Calculated properties

## lithium tantalum oxide (LiTaO2) (No. 160)
r²SCAN results
static dielectric constant κ: 14.0

## Rh6PbGeAs3 (P-6m2)
r²SCAN results
magnetization M: 0.00 μ_B/atom

## radium ruthenium boride (RaRu2B2) (No. 139)
r²SCAN results
crystal density: 7.96 g/cm^3
ΔE vs. competing phases: -2 meV atom⁻¹
cohesive energy of the solid: 5.57 eV per atom
electronic DOS g(EF): 0.46 per eV per atom

## CaZnSn (P63mc)
r²SCAN+rVV10 results
V/N: 23.2 Å3/atom
measured: volume 23.86 Å³/atom (diffraction)

## Li-Ti-Al compound LiTiAl2 (No. 139)
r²SCAN results
V/N: 16.0 Å3/atom

## Mn2In2O7 (Fd-3m)
r²SCAN results
largest site-resolved magnetic moment: 2.55 Bohr magnetons
saturation magnetisation μ_0M_s: 0.61 T
E(lowest non-FM order) − E(FM): 13 meV per magnetic atom

## ordered CaMg0.5Cd0.5 (No. 123), compare: mixture
RPBE results
electronic band gap from the Hammer–Hansen–Nørskov (RPBE) functional: 0.00 eV

## copper silver selenide (AgCuSe) (No. 63)
HSE06 results
magnetization M: 0.00 μ_B/atom

## NaPdTe (F-43m)
r²SCAN results
formation energy from the elements: -0.57 eV per atom

## BaSbO2Br (Cmcm)
r²SCAN results
formation energy from the elements: -2.21 eV per atom

## ThNi2Be2C (I4/mmm)
r²SCAN results
formation energy from the elements: -0.27 eV per atom

## sodium tantalum nitride (NaTaN2) (No. 166)
r²SCAN results
theoretical energy gap: 1.65 eV

## Ca3AsN (No. 62), carriers: both
HSE06 results
HSE06 electron effective mass along the lightest direction: 0.32 m_e
HSE06 electron effective mass along the heaviest direction: 0.54 m_e
n-type DOS effective mass md* at the HSE06 level: 0.55 m_e
assured conduction-band density of states effective mass at the HSE06 level: 0.55 m_e
HSE06 Fermi surface complexity factor for electrons: 1.4
assured n-type complexity factor calculated with the HSE06 hybrid functional: 1.4

## barium lead sulfide (BaPb2S3) (No. 139)
r²SCAN+rVV10 results
V/N: 28.4 Å3/atom

## mercury platinum sulfide (HgPt4S5) (No. 13)
r²SCAN results
optical permittivity ε_opt: 12.43

## chromium sulfide chloride (CrSCl) (No. 109), transition: Curie
r²SCAN+rVV10 fit to orders, Monte Carlo results
Curie temperature from energy mapping: 220 K

## rubidium thallium indium fluoride (Rb2TlInF6) (No. 87)
r²SCAN+rVV10 results
theoretical energy gap: 4.54 eV

## zinc beryllium selenide (ZnBe4Se5) (No. 44)
HSE06 results
theoretical direct gap Eg^dir: 3.33 eV

## β-lithium phosphate (No. 31)
r²SCAN results
remark: without LO-TO splitting
highest Γ-point phonon frequency: 1055 cm⁻¹
measured: highest zone-centre phonon 1093 cm⁻¹ (powder, infrared absorption)

## rubidium tribromide (RbBr3) (No. 63)
r²SCAN, of the electrons alone, at long wavelengths results
linear birefringence: 0.640
refractive index n: 1.987

## NaYSe2 (R-3m)
r²SCAN+rVV10 with independent particles and HSE06's gap, where absorption reaches 1 per μm results
remark: by direct transitions alone, 1.05 eV above the indirect gap
photon energy at which the absorption coefficient reaches 1 μm⁻¹: 3.74 eV

## holmium magnesium titanium oxide (Ho2MgTiO6) (No. 11)
r²SCAN results
remark: 4f levels left out
theoretical energy gap: 3.58 eV

## Sc-Zr compound ScZr (No. 221)
a learned potential, harmonic, on a structure that the potential relaxed and DFT didn't results
MLIP-predicted lowest ω_opt(Γ) (< 0 if imaginary): 189 cm⁻¹
MLIP highest zone-center phonon frequency without the non-analytical correction: 189 cm⁻¹
minimum phonon frequency over cell-doubling q-points with a machine-learned interatomic potential (negative values denote imaginary frequencies): -112 cm⁻¹
largest imaginary phonon frequency from a machine-learning potential (given as negative, 0 if none): -112 cm⁻¹
highest phonon wavenumber calculated with a machine-learning force field: 191 cm⁻¹

## bismuth monofluoride (BiF) (No. 164)
r²SCAN results
magnetization M: 0.00 μ_B/atom